DFT results

Formula & Symmetry & Case & Functional & Result & measured \\
\hline
rhombohedral PaRaN$_{2}$ & R$\bar{3}$m & - & DFT (r2SCAN) & magnetic moment 0.00 μB/atom & - \\
tetragonal V$_{2}$HfC & P4/nmm & - & r2SCAN+rVV10 & formation energy -0.50 eV/atom & - \\
trigonal Ho$_{2}$O$_{2}$Se & P$\bar{3}$m1 & - & DFT (r2SCAN) & share of the equilibrium shape on {0001} 4 % & - \\
hexagonal Re$_{47}$Zr & P$\bar{6}$2m & - & DFT (r2SCAN) & density 20.59 g/cm³; energy above competing phases 51 meV/atom; states at Fermi level 0.78 per eV per atom & - \\
cristobalite-type PON & I2$_{1}$2$_{1}$2$_{1}$ & - & DFT-PBEsol & density 2.68 g/cm³ & - \\
tetragonal Pt$_{2}$RbGe$_{2}$ & I4/mmm & - & DFT (r2SCAN) & density 8.62 g/cm³; energy above competing phases -33 meV/atom; cohesive energy 4.45 eV/atom; states at Fermi level 0.57 per eV per atom & - \\
rhombohedral Y$_{4}$Ba$_{3}$O$_{9}$ & R3 & - & DFT (r2SCAN) & shear modulus 50 GPa; Young's modulus 129 GPa & - \\
tetragonal HfLaKO$_{4}$ & P4/nmm & - & hybrid DFT (HSE06) & calculated least direct gap 5.11 eV & - \\
Cu$_{2}$O containing 10^19 Li atoms/cm³, grown at 630 °C and anion richness 0.8 (0 = anion-poor, 1 = anion-rich) & - & - & VASP (PBEsol with hybrid band edges) & log10 of the compensating charge per cm³ 18.19 & - \\
rhombohedral VCr$_{3}$Li$_{2}$O$_{8}$ & R$\bar{3}$m & - & r2SCAN+U & volume 10.0 Å³/atom & - \\
tetragonal AlGa$_{4}$As$_{5}$ & I$\bar{4}$ & - & r2SCAN+rVV10 & volume 22.5 Å³/atom & - \\
triclinic Re$_{6}$Te$_{3}$Se$_{8}$ & P1 & - & r2SCAN+rVV10 & magnetic moment 0.00 μB/atom & - \\
orthorhombic Ru$_{2}$Si & Pnma & - & DFT (r2SCAN) & magnetic moment 0.00 μB/atom & - \\
cubic InCe$_{3}$ & Pm$\bar{3}$m & - & DFT-PBE & formation energy -0.20 eV/atom & - \\
orthorhombic ZrP$_{2}$O$_{7}$ & Pnnm & - & DFT (r2SCAN) & depth of the self-trapped hole's level 2.39 eV; hole self-trapping energy 0.89 eV & - \\
monoclinic La$_{3}$SbSe$_{3}$ & Cc & neutral Se vacancy (VSe), under selenium-rich conditions & r2SCAN+rVV10 & formation energy 4.26 eV & - \\
cubic RhReZr$_{2}$ & Fm$\bar{3}$m & (111) surface & r2SCAN+rVV10 & work function 3.61 eV & - \\
Na4TiO4 & P-1 & - & hybrid DFT (HSE06) & calculated least direct gap 5.01 eV & - \\
tetragonal ZrSiO$_{4}$ & I4$_{1}$/amd & - & DD-r2SCANH with spin-orbit coupling & excess of the least direct gap over the band gap by DD-r2SCANH 0.29 eV & - \\
rhombohedral AlScN$_{2}$ & R$\bar{3}$m & - & DFT (r2SCAN) & bulk modulus 238 GPa & - \\
rhombohedral AcSBr & R$\bar{3}$m & without spin polarization & r2SCAN+rVV10 & formation energy -2.44 eV/atom & - \\
ScInF6 & P2/c & - & DFT (r2SCAN) & volume 15.2 Å³/atom & - \\
Al2O3: α-Al2O3 with 3 H added, in charge state +1, structure 6cdb95 & - & - & our DFT code (PBEsol) & energy from the start -1.04 eV & - \\
fourfold vacancy beside Sn in polar HfO2 at Δμ(O) = −2 eV & - & - & VASP (PBEsol, Makov-Payne) & relaxation energy of the first electron 1.29 eV; optical depth of the first electron 3.61 eV; correlation energy U -0.445 eV & - \\
CN/F/P-terminated 3C-SiC(111) (C face, θ = 1/3 each) & - & - & DFT-PBEsol & grafting energy 0.554 eV per site & - \\
cubic Na$_{2}$Po & Fm$\bar{3}$m & - & r2SCAN+rVV10 & magnetic moment 0.00 μB/atom & - \\
triclinic AlGa$_{7}$Be$_{3}$I$_{16}$ & P1 & - & hybrid DFT (HSE06) & calculated band gap 2.89 eV & - \\
CaSnN2 & R-3m, no. 166 & - & hybrid DFT (HSE06) & calculated band gap 2.77 eV & band gap = 2.3 eV (UV-vis diffuse reflectance) \\
cubic Pt$_{3}$KSi & Pm$\bar{3}$m & - & r2SCAN+rVV10 & density 11.08 g/cm³; energy above competing phases 507 meV/atom; cohesive energy 4.84 eV/atom; states at Fermi level 0.91 per eV per atom & - \\
tetragonal IrLaP & I4$_{1}$md & - & DFT (r2SCAN) & magnetic moment 0.00 μB/atom & - \\
hexagonal WN$_{2}$ & P$\bar{6}$m2 & - & hybrid DFT (HSE06) & calculated band gap 1.66 eV & - \\
Y2RuGe & Fm-3m & - & DFT (r2SCAN) & volume 21.0 Å³/atom & - \\